DFT results

formula, symmetry, method, formation enthalpy [eV/atom], expt.
"lithium manganese(III,IV) oxide (LiMn2O4)", P-4m2, r2SCAN+U, -2.1, LiMn2O4 (Fd-3m): formation enthalpy = -1381 kJ/mol (298 K)
SiTeO5, C2/c, r2SCAN+rVV10, -1.9, -
ZnGa2As2, P-3m1, r2SCAN+rVV10, -0.3, -
CaV4CoInSi, C2/m, DFT-r2SCAN, -0.4, -